Simulation summary

According to mBJ, monoclinic ordered In0.5Ga0.5As0.25P0.5Sb0.25 [#3] (at 0.5 GPa) has a computed smallest direct gap of 0.754 eV.
According to PBEsol, NaAgAl2S2Te2 [C2] has a computed smallest direct gap of 1.724 eV.
At the DD-r2SCANH+SOC level, orthorhombic ordered Cd0.2Zn0.8Se0.2Te0.8 [#44] shows a computed smallest direct gap of 1.992 eV.
According to HSE06, orthorhombic copper germanium sulphide [#44] (-1.2% uniaxial strain along [001]) (remark: doubtful) has a computed smallest direct gap of 0.727 eV. As measured, unstrained Cu2GeS3 (Cc) has a band gap of 1.59 eV (exciton photoluminescence).